Calculated properties

formula; space group; system; measured; method; remark; magnetic moment per atom [μ_B/atom]
GdCuGa4; Cmcm; -; -; PBE+U; -; 1.19
VZrBa2S6; #164; -; -; DFT (PBE); -; 0.06
FeNi; #10; -; Fe0.5Ni0.5 (alloy, Fm-3m): saturation moment per atom = 1.69 μB (experimental value quoted from Swartzendruber et al.); vdW-DF-cx; -; 1.62
Cu8Ni3Co; #221; -; -; PW91; -; 0.14
Co3NbLi4O8; #166; -; -; hybrid DFT (HSE06); -; 0.62
Co9Pd5; P3m1; -; -; DFT (PBE); -; 1.25
CrLaKO4; #65; ferromagnetically ordered; -; DFT (PBEsol); -; 0.29
SrCo2P2; I4/mmm; +0.8% uniaxial strain along [001]; -; DFT (PBE); -; 0.13
NbTiCrN3; #156; +2% equibiaxial strain in (11-20), other strain components zero; -; DFT (PBEsol); -; 0.39
TiInCs2H6; #225; -; -; revPBE; -; 0.10
VCuBaF7; #5; -; -; PBE+U; -; 0.00
NiCo2Mn; #25; -; -; DFT (PBEsol); -; 1.38
CoSBr; #59; -; -; DFT (PBE); -; 0.00
FeAs; Pnma; on the lattice of FeP; -; DFT (r2SCAN); -; 0.00
ErTlSe2; R-3m; -; -; PW91; -; 0.71
AgMoP2Se6; C2; -; -; r²SCAN+rVV10; -; 0.30
PdNi; #221; at 1.5 GPa; -; DFT (r2SCAN); -; 0.56
Pb2CoMnY2; #115; -; -; DFT (PBEsol); -; 0.71
Co3NiCu2; Cm; +2% uniaxial strain along [010], other dimensions held; -; RPBE; -; 0.95
V3Mn3Sn2; Amm2; +1.6% biaxial strain in the (001) plane; -; DFT (PBEsol); -; 0.37
Co2Na3O4; #63; -; -; DFT (r2SCAN); -; 0.33
MnZn; Pm-3m; -; -; DFT (r2SCAN); -; 1.87
Mn2CaSrO5; #47; -; -; DFT (PBEsol); -; 0.76
Ni2LuF8; #121; -; -; DFT (r2SCAN); -; 0.46
Sr4ReCrO8; P4/mmm; -; -; PBE+U; -; 0.00
TiZrMn2O6; #146; -; -; DFT (PBE); not the ground state; 1.00
Ni3Pd2RuFe2; #25; (010) in-plane biaxial strain of +1.5%; -; DFT (PBEsol); -; 1.18
BaSrFeBiO6; F-43m; at 2 GPa; -; hybrid DFT (HSE06); not the ground state; 0.31
MnZrO3; R3c; -3% biaxial strain in the (0001) plane; -; DFT (r2SCAN); -; 0.00
Fe6Ga2C; P4/mmm; -3.6% biaxial strain in the (100) plane; -; DFT-LDA; -; 1.07
FePt; #221; -; FePt (L1_0, P4/mmm): saturation moment per atom = 1.7 μB (approximate value, magnetometry); DFT (PBEsol); not the ground state; 1.70
CsCoCl3; R-3m; -; -; DFT (PBEsol); not the ground state; 0.60